Formula; Symmetry; Case; Functional; Remark; Formation energy [eV per atom]; observed
rocksalt LuS; No. 225; -; PBE+D3(BJ); -; -2.08; formation enthalpy = -416.6 kJ/mol (powder, 298 K, Knudsen effusion mass spectrometry with Gibbs-Duhem integration)
Au2 Ga3 Pt1; No. 5; -; PBEsol; -; -0.30; -
ordered Ba₀.₅Sr₀.₅HfO₃; No. 63; -; MACE-MPA-0+D3(BJ) (machine-learned potential); -; -3.62; -
ordered Mg₀.₅Cd₀.₅Te₀.₇₅Se₀.₂₅; No. 5; -; PBEsol; -; -0.66; -
MgZrNi2In; Cmmm; -; r2SCAN; -; -0.31; -
Sn2Pb3Ge3Te2Se6; Cm; -; rVV10; -; -0.34; -
ordered GaP₀.₅Sb₀.₅; No. 156; -; r2SCAN; -; -0.27; -
Au1 Na1 Pb1; No. 69; -; optB88-vdW; doubtful: it includes the strain energy of another functional's geometry; -0.18; -
ordered In₀.₅Ga₀.₅S; No. 160; two-dimensional (2D) nanosheet, number of layers: 1; PET-OMAD-S+D3(BJ) (machine-learned potential); -; -0.55; -
ordered Rb₀.₇₅Na₀.₂₅; No. 225; -; PET-OMat-S (machine-learned potential); -; 0.02; -
Ge1 Sb2 Se4; No. 160; -; PET-OMAD-S (machine-learned potential); doubtful: it includes the strain energy of another functional's geometry; -0.23; -
B3 C1 Cr3 V1; No. 38; -; PBEsol; -; -0.49; -
Al1 Lu3 O6; No. 8; -; PBEsol; -; -3.32; -
ordered InP₀.₂As₀.₈; No. 160; -; WC; doubtful: it includes the strain energy of another functional's geometry; -0.21; -
Pt4Pd2Si3; Amm2; -; AM05; -; -0.72; -
Rh2 Ru5; No. 12; -; r2SCAN+SOC; doubtful: it includes the strain energy of another functional's geometry; 0.07; -
Mn1 O3 Sr1; No. 194; -; r2SCAN; "not the ground state; doubtful: it includes the strain energy of another functional's geometry"; -2.56; -
C1 Ge1 Si6 Sn4; No. 5; -; r2SCAN; doubtful: it includes the strain energy of another functional's geometry; 0.30; -
Hf1 O2; No. 137; -; r2SCAN; -; -3.75; Hf1 O2 (monoclinic, P21/c): formation enthalpy = -1144.7 kJ/mol (298 K)
N2 W1 Zr1; No. 187; -; PET-OMAD-S (machine-learned potential); -; -0.93; -
NbWS4; Cm; -; PBE+D3(BJ); -; -1.07; -
Pt2Ni2Cd3Sn3; Pm; -; r2SCAN; -; -0.26; -
Cl6 K5 Rb1; No. 12; -; PBEsol; -; -2.00; -
B1 ZrN; -; -; LDA; doubtful: it includes the strain energy of another functional's geometry; -2.40; formation enthalpy = -355.6 kJ/mol
Hf3C2N; Immm; -; SCAN; doubtful: it includes the strain energy of another functional's geometry; -1.47; -
Ba3 Cd1 Ge4 Si1; No. 8; -; r2SCAN; doubtful: it includes the strain energy of another functional's geometry; -0.47; -
O8 Ta1 Ti2 V1; No. 25; -; PBEsol; -; -2.81; -
H5AsP2O10; P-1; -; rev-vdW-DF2; -; -1.56; -
Cu1 S1 Se1 V1; No. 25; -; PET-OMat-S (machine-learned potential); -; -0.45; -
Ge1 O8 Si1 Ta1 Y1; No. 82; -; PBEsol; -; -2.78; -
NaBiSO; I41md; -; r2SCAN; -; -1.02; -
ordered In₀.₅Ga₀.₅AlSb₀.₅As₂.₅; No. 8; -; PBE+D3; -; -0.22; -